{"formula": "Ca2CrO4", "sg": "I4/mmm, no. 139", "xc": "PBEsol", "volume per atom [Å3/atom]": 11.4}
{"formula": "Ir2RhCu", "sg": "I-4m2, no. 119", "xc": "r²SCAN", "volume per atom [Å3/atom]": 13.5}
{"formula": "Ta3In", "sg": "P4/mmm", "case": "+2.4% biaxial strain in the (100) plane", "xc": "MS2", "volume per atom [Å3/atom]": 18.8}
{"formula": "ordered Ga0.25Al0.75As", "sg": "Pm, no. 6", "xc": "PBEsol", "volume per atom [Å3/atom]": 22.9}
{"formula": "PoO2", "sg": "Fm-3m, no. 225", "case": "under biaxial strain of +2% in the (001) plane", "measured": "unstrained PoO2 (Fm-3m): volume = 15.33 Å³/atom (diffraction)", "xc": "r²SCAN", "volume per atom [Å3/atom]": 13.9}
{"formula": "wurtzite GaAs", "sg": "P6_3mc, no. 186", "measured": "GaAs (F-43m): volume = 22.59 Å³/atom (diffraction)", "xc": "r²SCAN", "volume per atom [Å3/atom]": 22.7}
{"formula": "Ga5Al3N7As", "sg": "P3m1, no. 156", "xc": "MACE-MPA-0 (machine-learned potential)", "volume per atom [Å3/atom]": 12.5}
{"formula": "wurtzite AlAs", "sg": "P6_3mc, no. 186", "measured": "AlAs (F-43m): volume = 22.67 Å³/atom (diffraction)", "xc": "r2SCAN+rVV10", "volume per atom [Å3/atom]": 22.7}
{"formula": "CsNaOsO4", "sg": "I-4", "case": "-0.5% biaxial strain in the (100) plane", "xc": "PET-OMat-S (machine-learned potential)", "volume per atom [Å3/atom]": 24.4}
{"formula": "HfGe", "sg": "Fm-3m", "xc": "TM", "volume per atom [Å3/atom]": 19.4}
{"formula": "Mg2NbPd3", "sg": "P4/mmm, no. 123", "case": "under biaxial strain of +2% in the (100) plane", "xc": "optB86b-vdW", "volume per atom [Å3/atom]": 16.2}
{"formula": "MgScCo3Ni", "sg": "R3m, no. 160", "xc": "r2SCAN+rVV10", "volume per atom [Å3/atom]": 13.2}
{"formula": "In5P2AsN2", "sg": "R3m, no. 160", "xc": "MACE-MPA-0 (machine-learned potential)", "volume per atom [Å3/atom]": 22.7}
{"formula": "ordered Mg0.75Hg0.25Se", "sg": "R-3m, no. 166", "xc": "r²SCAN", "volume per atom [Å3/atom]": 21.4}
{"formula": "SrCaCuAl", "sg": "Cm, no. 8", "xc": "r²SCAN", "volume per atom [Å3/atom]": 31.7}
{"formula": "NaY2AgSe4", "sg": "P2/m", "case": "-2% uniaxial strain along [010]", "xc": "SevenNet-l3i5 (machine-learned potential)", "volume per atom [Å3/atom]": 25.1}